Simulation summary

With r²SCAN, we obtain for Hf6O [R-3] a shear modulus of 78 GPa and a Young's modulus of 197 GPa.
With HSE, we obtain for α-PbO2-type GeO2 a calculated band gap of 4.0 eV. In the lab, GeO2 (rutile, P42/mnm) shows a band gap of 4.6 eV.
Calculations on RuAsTe [P21/c] with G0W0@r2SCAN (with r2SCAN's spin-orbit coupling added) yield a calculated least direct gap by G0W0 with spin-orbit coupling of 0.96 eV and a calculated excess of the least direct gap over the band gap by G0W0 with spin-orbit coupling of 0.40 eV.
Calculations on the (010) surface of Mn3Se2S4 [P21/c] with r²SCAN yield a surface energy of 0.4 J/m².
With AFQMC on cohesion (with the RPA's size correction), we obtain for ordered K1.5Li1.5P [P3m1] a cohesive energy by AFQMC of 2.27 eV per atom and a share of the cohesive energy that comes from correlation of 48 %.
With r²SCAN, we obtain for Sr3Fe2O5 [Immm] an energy of formation of -2.4 eV per atom.
Calculations on Fe4Co [I4/m] with r²SCAN yield a shear modulus of 87 GPa and a Young's modulus of 225 GPa.
With r²SCAN, we obtain for Ti4TaRe [P4/mmm] a density of 9.21 g/cm³, a cohesive energy of 5.81 eV/atom and a states at Fermi level of 0.99 per eV per atom.
Calculations on the (2-1-16) surface of Mn2Ti3Sn(PO4)6 [R3] with r²SCAN (remark: may be polar) yield a surface energy of 0.7 J/m².
Calculations on BaSi6ON8 [Imm2] with HSE yield a calculated least direct gap of 5.72 eV.
With GGA-PBEsol, we obtain for the (311) surface of Y6Ga2N [Fm-3m] a surface energy of 1.3 J/m².
Calculations on Ga2MoO6 [P42/mnm] with HSE yield a bulk modulus in HSE06 of 220 GPa, a shear modulus in HSE06 of 106 GPa and a Young's modulus in HSE06 of 274 GPa.
With r²SCAN, we obtain for Co3Si [P63/mmc] a shear modulus of 78 GPa and a Young's modulus of 209 GPa.
With DFT-LDA, we obtain for a BaPd2In(101) slab [Pnma] a work function of 2.7 eV.
With r2SCAN+rVV10, we obtain for Ag2SnTeS2 [Cmc21] an energy of formation of -0.2 eV per atom.
With HSE, we obtain for ZnBeO2 [Pna21] a calculated least direct gap of 4.79 eV.
With r2SCAN+U, we obtain for Ni2Ge3O8 [Cmce] a twist of the spin spiral of 204 ° per nm, a period of the spin spiral of 18 Å and an angle from collinear of the spiral's nearest spins that turn of 75 °.
Calculations on a HfTi2MnCo8(0001) slab [R3m] with r²SCAN yield a surface energy of 2.6 J/m².
Calculations on Sc2CdN [Cmcm] with r²SCAN yield a net moment of 0.0 μB per atom.
With r²SCAN, we obtain for MnCoAl5 [P4/mmm] a volume of 15 Å³ per atom.
With r2SCAN+U, we obtain for Mg2VO3 [Immm] a volume of 10 Å³ per atom.
Calculations on Rb3(CO3)F [R-3c] with evGW0 from r2SCAN yield a least direct gap by evGW0 of 7.56 eV.
With GW (G0W0@HSE06), we obtain for BaMo2O6(SeO3) [P21] a calculated band gap of 5.8 eV.
Calculations on MgNi2Sn [Fm-3m] with r²SCAN yield a calculated band gap of 0.0 eV.
With r²SCAN, we obtain for the (11-22) surface of Zr5AlSn3 [P63/mcm] a surface energy of 1.6 J/m².
With r²SCAN, we obtain for Ta2N [P-31m] an energy of formation of -1.0 eV per atom. Experimentally, Ta2N (P-31m) has a formation enthalpy of -270.7 kJ/mol, or -0.9352 eV/atom (298.15 K, combustion bomb calorimetry).
With r²SCAN, we obtain for a Hf2NbAl(310) slab [Fm-3m] a work function of 3.7 eV.
Calculations on a Fe5AlSi4(112) slab [P4/mmm] (non-spin-polarized) with r²SCAN yield a work function of 4.8 eV.
Calculations on P2Te3 [C2/m] with r2SCAN with spin-orbit coupling yield an inversion energy by r2SCAN (negative if inverted) of 0.62 eV.
With r2SCANh, we obtain for K2Mg3H8 [Cmmm] a volume of 12 Å³ per atom.
Calculations on a Bi8Se3(01-15) slab [R-3m] with r2SCAN+rVV10 yield a work function of 4.1 eV.
With r2SCAN+rVV10, we obtain for Rb2Na4Ni2O5 [Pnnm] a largest atomic moment of 1.32 μB, a magnetisation of 0.00 T and a lead of parallel spins over the best other order of -220 meV per magnetic atom.